Calculated properties

When B2 TiRu (Pm-3m) is calculated with GGA-PBEsol, the heat of formation is -0.75 eV per atom. As measured, it has a formation enthalpy of -154 kJ/mol, or -0.7981 eV/atom (calorimetry). When Pb2LaNbO6 (P4/mmm) is calculated with MACE-MPA-0 (machine-learned potential), the heat of formation is -2.05 eV per atom. When AuPtSi₃V (Pmc2₁, No. 26) is calculated with GGA-PBE, the heat of formation is -0.40 eV per atom. We ran SevenNet-l3i5 (machine-learned potential) on FIn₂P (P4/nmm, No. 129) and found that its heat of formation is -0.86 eV per atom. We ran MACE-MPA-0 (machine-learned potential) on Co2HfSi2 (I4/mmm) and found that its heat of formation is -0.76 eV per atom. When ReS₃SeSn (P3m1, No. 156) is calculated with PBE+D3(BJ), the heat of formation is -0.19 eV per atom. When ordered PbHf₀.₅Ti₀.₅O₃ (P4/mmm, No. 123) is calculated with GGA-PBE (remark: doubtful: it includes the strain energy of another functional's geometry), the heat of formation is -2.42 eV per atom. We ran PBE+U on Mn₂O₃Rb (R-3m, No. 166) and found that its heat of formation is -1.81 eV per atom. We ran PET-MAD-S 1.6 (machine-learned potential) on PtCd3Se3Te (P4/mmm) and found that its heat of formation is -0.36 eV per atom. When thorium diantimonide (ThSb₂) (P4/nmm, No. 129) is calculated with MACE-MPA-0 (machine-learned potential), the heat of formation is -0.78 eV per atom. We ran PET-MAD-S 1.6 (machine-learned potential) on tantalum carbide (TaC) (P6₃mc, No. 186) and found that its heat of formation is -0.24 eV per atom. Experiment gives TaC (phase not stated) a formation enthalpy of -144.1 kJ/mol (single crystal, 298.15 K, extrapolated to x = 1 from TaC_x data, oxygen bomb calorimetry). When Mo4SSe4Te3 (Pm) is calculated with rVV10, the heat of formation is -0.47 eV per atom.